Computed values

formula; space group; system; functional; remark; result; experiment
(100)-oriented HfSiO4 surface; I-4m2, tetragonal; 7.5 Å slab; DFT-PBE; -; "⟨d_NN⟩ 1.808 angstrom; extent of the slab's atomic coordinates along the surface normal 6.219 angstrom; shortest nearest-neighbor distance 1.639 angstrom"; -
(100)-oriented Nb2W3Mo2 surface; C2/m, monoclinic; 4.9 Å slab; DFT (LDA); -; "⟨d_NN⟩ 2.610 angstrom; extent of the slab's atomic coordinates along the surface normal 3.976 angstrom; shortest nearest-neighbor distance 2.586 angstrom"; -
ordered In0.4Ga0.6P0.4Sb0.6; Imm2, orthorhombic; -; DFT (LDA); -; mean atomic volume 26.6 Å^3/atom; -
orthorhombic ZnSiN2; Pna21; -; DFT-r2SCAN; -; ΔE_f -1.01 eV per atom; -
ordered Cd0.5Zn0.5S0.5Se0.5; P3m1, trigonal; H_i× center, 36-atom supercell, elemental reference states; DFT-PBEsol; -; defect formation energy 1.69 eV; -
W2MoSi6; Fmmm; (100) surface, 6.8 Å film; DFT-r2SCAN; -; calculated band gap 0.00 eV; -
(11-20)-oriented SnSi4C3Ge2 surface; P3m1, trigonal; 5.2 Å slab; DFT-PBEsol; -; "⟨d_NN⟩ 1.980 angstrom; extent of the slab's atomic coordinates along the surface normal 4.793 angstrom; shortest nearest-neighbor distance 1.735 angstrom"; -
NiSi2; Fm-3m; (110) surface, 9.6 Å film; DFT-PBE; -; "⟨d_NN⟩ 2.326 angstrom; extent of the slab's atomic coordinates along the surface normal 7.793 angstrom; shortest nearest-neighbor distance 2.284 angstrom"; -
guanajuatite (Bi2Se3); -; (001) facet, 5.7 Å slab; vdW-DF2; -; electron affinity χ 4.63 eV; -
InCr3O4Cl4; Fmm2, orthorhombic; 2D form, 2-layer stack; rev-vdW-DF2; -; calculated band gap 0.72 eV; -
(100)-oriented ScCo2Si2 surface; I4/mmm, tetragonal; 3.7 Å slab; DFT (LDA); -; E_vac − E_F 4.67 eV; -
K2PtS2; Immm; -; DFT (LDA); -; mean atomic volume 22.6 Å^3/atom; volume = 23.82 Å³/atom (diffraction)
ZB GaAs; -; -; PET-MAD-S 1.6+D3(BJ) (machine-learned potential); -; ΔE_f -0.44 eV per atom; formation enthalpy = -17 kcal/mol (298 K)
Ce2Al2GeSi; Imm2; -; PET-OMat-S (machine-learned potential); without LO-TO splitting; highest phonon wavenumber at q = 0 (without LO–TO splitting) 430 cm-1; -
Li2SrHfGe2; P-62m, hexagonal; As_Ge center (next to 6 Li), substituted fraction x = 1/12; revTPSS; doubtful: it includes the strain energy of another functional's geometry; substitution energy -0.91 eV; -
(11-20)-oriented ordered In0.75Al0.25N surface; P3m1, trigonal; 5.1 Å slab; DFT-PBEsol; -; γ_surf 1.52 J m-2; -